At the HSE06@PBE level, the (11-20) HgMgS4Zn2 surface (space group P3m1) (5.9 Å film) shows a calculated direct gap E_g,dir of 3.245 eV.
According to SCAN, CsNaCl2 (space group R-3m) has a calculated direct gap E_g,dir of 5.168 eV.
In the lab, bulk C (diamond, Fd-3m) shows a smallest direct gap of 7.5 eV (approximate). At the HSE06 level, the (111) surface of C (space group Fd-3m) (16.5 Å film, hydrogen-capped) shows a calculated direct gap E_g,dir of 3.202 eV.
At the HSE06 level, a two-dimensional structure of BrGePPb (space group Pmn2_1) (1 layer) shows a calculated direct gap E_g,dir of 1.519 eV.
At the HSE06@PBE level, the (010) SSeZn2 surface (space group Pmc2_1) (13.7 Å film) shows a calculated direct gap E_g,dir of 2.639 eV.
At the HSE06+D3(BJ) level, the (11-20) As3GaIn2 surface (space group P3m1) (8.4 Å film) shows a calculated direct gap E_g,dir of 1.636 eV.
At the PBE level, the (11-20) Cl3Cs2I3Pt surface (space group R3m) (16.1 Å film) shows a calculated direct gap E_g,dir of 1.207 eV.
Experimentally, ZrO2 (tetragonal, P42/nmc) has a smallest direct gap of 5.87 eV (film, nanostructure, 5 nm layers in Al2O3 nanolaminate, Al2O3 absorption subtracted, optical transmission and reflection). At the GLLB-SC level, the (100) surface of ZrO2 (space group P42/nmc) (3.6 Å film) shows a calculated direct gap E_g,dir of 6.511 eV.
In the lab, bulk Ga0.2In0.8P (alloy, F-43m) shows a band gap of 1.54 eV (single crystal, 300 K, direct, absorption). At the optB88-vdW level, the (100) surface of In4GaP5 (space group Imm2) (4.1 Å film) shows a calculated direct gap E_g,dir of 1.773 eV.
When GaSe (R3m) is measured, the band gap is 2.0 eV. According to rVV10, gamma-GaSe (space group R3m) has a calculated direct gap E_g,dir of 0.307 eV.
At the PBEsol level, AlCu2InO4 (space group C2/m) shows a calculated direct gap E_g,dir of 1.175 eV.
Measurements on bulk O2Si (P42/mnm) find an optical gap of 8.75 eV (single crystal, 290 K, optical absorption threshold). At the HSE06@PBE level, the (0001) alpha-quartz O2Si surface (space group P3_221) (7.3 Å film) shows a calculated direct gap E_g,dir of 5.683 eV.
At the r²SCAN level, a (11-20) thin film of GeTe (about 10 Å thick, with Pb for the outermost Ge) shows a calculated direct gap E_g,dir of 0.367 eV.
According to PBEsol0, the (11-20) surface of SiGe (space group P-6m2) (7.8 Å film, hydrogen-capped) has a calculated direct gap E_g,dir of 3.428 eV.
When bulk AgCuS (room-temperature orthorhombic (beta), Cmc21) is measured, the band gap is 0.9 eV (optical diffuse reflectance). At the PBEsol level, the (100) surface of AgCuS (space group Cmcm) (7.8 Å film) shows a calculated direct gap E_g,dir of 1.565 eV.
At the HSE06@PBE level, a two-dimensional structure of MoSSe (space group P-3m1) (2 layers) shows a calculated direct gap E_g,dir of 2.238 eV.
As measured, bulk AlSb (zincblende, F-43m) has a smallest direct gap of 2.22 eV (298 K, electroreflectance). According to LDA, the (110) surface of AlSb (space group F-43m) (4.4 Å film) has a calculated direct gap E_g,dir of 1.594 eV.
According to LDA, a two-dimensional structure of ClPZr (space group P3m1) (2 layers) has a calculated direct gap E_g,dir of 1.411 eV.
When Ga0.75Al0.25As (alloy, F-43m) is measured, the band gap is 1.81 eV (film, 300 K, direct, reflectivity). At the HSE06@PBE level, the (010) AlAs4Ga3 surface (space group Cm) (7.9 Å film) shows a calculated direct gap E_g,dir of 2.325 eV.
At the HSEsol level, a sheet of Hg6Si2O7 (space group C2/m) (2 layers) shows a calculated direct gap E_g,dir of 2.681 eV.
According to PBE0@PBE, NaPSr (space group P-62m) has a calculated direct gap E_g,dir of 2.624 eV.
At the PBE0@PBE level, a two-dimensional structure of GaInSe2 (space group R3m) (2 layers) shows a calculated direct gap E_g,dir of 2.352 eV.
In experiments on bulk OSn (P4/nmm), the smallest direct gap is 2.27 eV. At the r²SCAN+rVV10 level, a two-dimensional structure of OSn (space group Pmn2_1) (4 layers) shows a calculated direct gap E_g,dir of 2.380 eV.
According to LDA, a two-dimensional structure of S5SeW3 (space group Cm) (1 layer) has a calculated direct gap E_g,dir of 1.882 eV.